Computed values

[PBE] vacancy-ordered double perovskite SnCs2Br6, with the lattice vectors of Cs2SnCl6 (remark: without LO-TO splitting): maximum zone-center phonon frequency (no LO-TO splitting) = 204 cm⁻¹ [experimental value: unstrained SnCs2Br6 (Fm-3m): highest zone-centre phonon 222 cm⁻¹ (298 K, nu3 (t1u) mode)]
[PET-MAD-S 1.6 (machine-learned potential)] AlTiCN [R3m] (remark: without LO-TO splitting): maximum zone-center phonon frequency (no LO-TO splitting) = 806 cm⁻¹
[MACE-MPA-0+D3(BJ) (machine-learned potential)] orthorhombic Ba2SeI2 [Ibam, no. 72] (remark: without LO-TO splitting): maximum zone-center phonon frequency (no LO-TO splitting) = 170 cm⁻¹
[SevenNet-0 (machine-learned potential)] HfZrW2Nb2 [Imm2] (remark: without LO-TO splitting): maximum zone-center phonon frequency (no LO-TO splitting) = 156 cm⁻¹
[MEAM (force field)] cubic Li2Mg [Fd-3m, no. 227], (001)-plane biaxial strain: +2%, cell clamped out of plane (remark: without LO-TO splitting): maximum zone-center phonon frequency (no LO-TO splitting) = 397 cm⁻¹
[LDA] tetragonal ordered Sc0.5In0.5N [P4/mmm, no. 123] (remark: without LO-TO splitting): maximum zone-center phonon frequency (no LO-TO splitting) = 527 cm⁻¹
[PBE] VS2, sheet, +1% in-plane biaxial strain (remark: without LO-TO splitting): maximum zone-center phonon frequency (no LO-TO splitting) = 418 cm⁻¹
[PBEsol] chalcopyrite MgSiAs2 [I-42d] (remark: without LO-TO splitting): maximum zone-center phonon frequency (no LO-TO splitting) = 389 cm⁻¹
[PBE] tetragonal NbTeF2 [P4/mmm, no. 123] (remark: doubtful; without LO-TO splitting): maximum zone-center phonon frequency (no LO-TO splitting) = 471 cm⁻¹
[r2SCAN] D022 Al3V, +3.6% (001) biaxial strain (remark: without LO-TO splitting): maximum zone-center phonon frequency (no LO-TO splitting) = 347 cm⁻¹
[PBE] AlAs, -1% (001) biaxial strain (remark: without LO-TO splitting): maximum zone-center phonon frequency (no LO-TO splitting) = 351 cm⁻¹ [experimental value: unstrained AlAs (zinc blende, F-43m): highest zone-centre phonon 363 cm⁻¹ (Raman)]
[SevenNet-l3i5 (machine-learned potential)] monoclinic NiPt3GeSi3 [Pm, no. 6] (remark: without LO-TO splitting): maximum zone-center phonon frequency (no LO-TO splitting) = 391 cm⁻¹
[PET-MAD-S 1.6+D3(BJ) (machine-learned potential)] BaMg2F6 [P-3m1] (remark: without LO-TO splitting): maximum zone-center phonon frequency (no LO-TO splitting) = 616 cm⁻¹
[PET-OMat-S (machine-learned potential)] orthorhombic Si2N2O [Cmc21, no. 36], -2% (010) biaxial strain (remark: without LO-TO splitting): maximum zone-center phonon frequency (no LO-TO splitting) = 1077 cm⁻¹
[AIREBO (force field)] C, sheet, uniaxially strained in-plane by +0.5%, normal to a shortest lattice vector (remark: without LO-TO splitting): maximum zone-center phonon frequency (no LO-TO splitting) = 1781 cm⁻¹
[PBE+D3(BJ)] trigonal MoSSe [P-3m1, no. 164] (remark: without LO-TO splitting): maximum zone-center phonon frequency (no LO-TO splitting) = 441 cm⁻¹ [experimental value: MoSSe (Janus 2H-type monolayer, P3m1): highest zone-centre phonon 444 cm⁻¹ (monolayer, 10 K, Raman)]
[PET-MAD-S 1.6 (machine-learned potential)] Ga4PAs2Sb [Pm], on the lattice of In4PAs2Sb (remark: without LO-TO splitting): maximum zone-center phonon frequency (no LO-TO splitting) = 260 cm⁻¹
[SevenNet-0 (machine-learned potential)] rhombohedral ordered In1.5Al0.5O3 [R3, no. 146] (remark: without LO-TO splitting): maximum zone-center phonon frequency (no LO-TO splitting) = 597 cm⁻¹
[PET-OMat-S (machine-learned potential)] tetragonal TlAgSe2 [I41/amd, no. 141] (remark: without LO-TO splitting): maximum zone-center phonon frequency (no LO-TO splitting) = 151 cm⁻¹
[PBE] half-Heusler MnNiSb [F-43m, no. 216] (remark: without LO-TO splitting): maximum zone-center phonon frequency (no LO-TO splitting) = 227 cm⁻¹
[Tersoff (force field)] rhombohedral ordered Ge0.75Si0.25 [R3m, no. 160], -2% (10-10) biaxial strain (remark: without LO-TO splitting): maximum zone-center phonon frequency (no LO-TO splitting) = 450 cm⁻¹
[AM05] cubic CsI [Pm-3m, no. 221], with the lattice vectors of CsBr (remark: without LO-TO splitting): maximum zone-center phonon frequency (no LO-TO splitting) = 79 cm⁻¹ [experimental value: unstrained CsI (Pm-3m): highest zone-centre phonon 63.71 cm⁻¹ (measured phonon dispersion)]
[MACE-MPA-0 (machine-learned potential)] trigonal CrNbCN [P3m1, no. 156] (remark: without LO-TO splitting): maximum zone-center phonon frequency (no LO-TO splitting) = 479 cm⁻¹
[rigid-ion Morse (force field)] monoclinic Ti2GeO6 [C2, no. 5] (remark: doubtful; without LO-TO splitting): maximum zone-center phonon frequency (no LO-TO splitting) = 1006 cm⁻¹
[MACE-MPA-0 (machine-learned potential)] SrCaNb2O6 [Fm-3m] (remark: without LO-TO splitting): maximum zone-center phonon frequency (no LO-TO splitting) = 728 cm⁻¹
[PBE] ScBiO2Te [I4mm], on the lattice of ScBiO2Se (remark: without LO-TO splitting): maximum zone-center phonon frequency (no LO-TO splitting) = 504 cm⁻¹
[PBE+D3(BJ)] MgGeN2 [P3m1], -2.25% biaxial strain in the (0001) plane, other dimensions held (remark: without LO-TO splitting): maximum zone-center phonon frequency (no LO-TO splitting) = 842 cm⁻¹
[PBE] KF [Fm-3m] (remark: without LO-TO splitting): maximum zone-center phonon frequency (no LO-TO splitting) = 165 cm⁻¹ [experimental value: highest zone-centre phonon 185.8 cm⁻¹]
[PET-OMat-S (machine-learned potential)] trigonal Nb2Ge [P-3m1, no. 164] (remark: without LO-TO splitting): maximum zone-center phonon frequency (no LO-TO splitting) = 268 cm⁻¹
[PET-MAD-S 1.6+D3(BJ) (machine-learned potential)] InGaSSe [P-3m1], +1.2% biaxial strain in the (0001) plane (remark: without LO-TO splitting): maximum zone-center phonon frequency (no LO-TO splitting) = 308 cm⁻¹
[PW91] NiCuAl2 [P4/mmm], +3.6% biaxial strain in the (001) plane (remark: without LO-TO splitting): maximum zone-center phonon frequency (no LO-TO splitting) = 386 cm⁻¹
[MACE-MPA-0 (machine-learned potential)] In3AsSb2 [Imm2], -1.5% uniaxial strain along [100] (remark: without LO-TO splitting): maximum zone-center phonon frequency (no LO-TO splitting) = 198 cm⁻¹